First-principles data

TaW4GeSi9 [I4mm], +0.5% biaxial strain in the (001) plane; PBE; cell volume per atom 14.2 Å³ per atom
magnesium niobate (MgNb2O6) [P42/mnm, No. 136]; PBE; cell volume per atom 11.7 Å³ per atom [observed: MgNb2O6 (Pbcn): volume 11.31 Å³/atom (diffraction)]
Ge3Sc2Se3Te3 [C2/m, No. 12], at 1 GPa; PBE; cell volume per atom 25.7 Å³ per atom
In4TeSeS2 [P3m1, No. 156], +3% biaxial strain in the (0001) plane; MACE-MPA-0+D3(BJ) (machine-learned potential); cell volume per atom 31.1 Å³ per atom
PbFCl-type BaFBr, +1.2% uniaxial strain along [110]; PBE; cell volume per atom 26.2 Å³ per atom [observed: unstrained BaFBr (P4/nmm): volume 25.20 Å³/atom (diffraction)]
Cd7SSe3Te3 [Cm]; PBEsol; cell volume per atom 24.2 Å³ per atom
Y2Al5N7 [R-3m, No. 166]; PBEsol; cell volume per atom 10.0 Å³ per atom
W2Mo2S5Se3 [P3m1], +2.4% biaxial strain in the (0001) plane; PET-MAD-S 1.6+D3(BJ) (machine-learned potential); cell volume per atom 19.6 Å³ per atom
ordered Hf0.75Ti0.25N [Pm-3m, No. 221], -1% biaxial strain in the (111) plane; r2SCAN; cell volume per atom 11.0 Å³ per atom
RuNi3Si8 [Cmmm]; PBE; cell volume per atom 14.0 Å³ per atom
InGaO3 [R3c, No. 161], -0.8% uniaxial strain along [11-20]; SevenNet-l3i5 (machine-learned potential); cell volume per atom 11.5 Å³ per atom [observed: unstrained InGaO3 (P63/mmc): volume 11.42 Å³/atom (diffraction)]
Pb2SO5 [C2/m], +1% biaxial strain in the (001) plane; r2SCAN; cell volume per atom 15.9 Å³ per atom [observed: unstrained Pb2SO5 (C2/m): volume 15.39 Å³/atom (diffraction)]
ordered Hf0.5Ti0.5O2 [P21/c, No. 14]; PBEsol; cell volume per atom 11.4 Å³ per atom
SrCdZnAs2 [P3m1, No. 156], +1% biaxial strain in the (0001) plane; r2SCAN+D4; cell volume per atom 24.3 Å³ per atom
Ca3AsSb [Pmm2, No. 25], -1% biaxial strain in the (001) plane; vdW-DF-cx; cell volume per atom 35.0 Å³ per atom
Hf2Zr2SnO10 [R-3m]; MACE-MPA-0 (machine-learned potential); cell volume per atom 11.2 Å³ per atom
Lu2FeGa8 [P4/mmm, No. 123]; PET-OMat-S (machine-learned potential); cell volume per atom 17.7 Å³ per atom
In4PAsSb2 [Cm, No. 8]; PBEsol; cell volume per atom 30.6 Å³ per atom
W2MoO9 [Cmmm, No. 65], +3.6% biaxial strain in the (001) plane; SevenNet-l3i5 (machine-learned potential); cell volume per atom 16.7 Å³ per atom
SrCaHf2O6 [Cmmm]; MACE-MPA-0+D3(BJ) (machine-learned potential); cell volume per atom 13.3 Å³ per atom
ordered Zr0.25Hf0.75O2 [P-4m2, No. 115]; PET-MAD-S 1.6 (machine-learned potential); cell volume per atom 14.1 Å³ per atom
Pb5SSeTe3 [I4mm, No. 107]; PET-MAD-S 1.6 (machine-learned potential); cell volume per atom 32.5 Å³ per atom
BaHg2PAs [P4mm, No. 99]; PET-OMAD-S (machine-learned potential); cell volume per atom 29.4 Å³ per atom
TiGe2N4 [R3m, No. 160]; WC; cell volume per atom 10.6 Å³ per atom